Measurements on ScPtSn (P-62c) find a volume of 19.13 Å³/atom (diffraction). Calculations on ScPtSn [P-62m] with r²SCAN yield a mean atomic volume of 19.6 Å3/atom.

With r²SCAN+rVV10, we obtain for Na4CrSe2Br3 [R-3m, #166] a mean atomic volume of 22.9 Å3/atom.

Calculations on La2EuRh2Te2 [R-3m, #166] with GGA-PBE yield a mean atomic volume of 29.3 Å3/atom.

With r²SCAN, we obtain for LaTa2O6 [Fm-3m, #225] a mean atomic volume of 13.8 Å3/atom.

Calculations on HfTa2O7 [Ima2, #46] with GGA-PBE yield a mean atomic volume of 12.6 Å3/atom.

With r²SCAN+D3, we obtain for ZrIrSb [F-43m] a mean atomic volume of 20.9 Å3/atom.

With HSE, we obtain for CaThN2 [I41/amd, #141] a mean atomic volume of 16.6 Å3/atom.

Calculations on Ti2FeRh5B2 [P4/mbm] with r²SCAN yield a mean atomic volume of 12.5 Å3/atom.

Calculations on MnRuGa2 [Fm-3m, #225] with r²SCAN yield a mean atomic volume of 13.8 Å3/atom.

Calculations on Y3FeCd3Sb2 [P-62m, #189] with GGA-PBE yield a mean atomic volume of 24.1 Å3/atom.

As measured, BiOCl (P4/nmm) has a volume of 18.52 Å³/atom (diffraction). Calculations on bismoclite (BiOCl) [P4/nmm] with HSE yield a mean atomic volume of 19.9 Å3/atom.

Calculations on SCl4 [P3m1, #156] with rev-vdW-DF2 yield a mean atomic volume of 38.5 Å3/atom.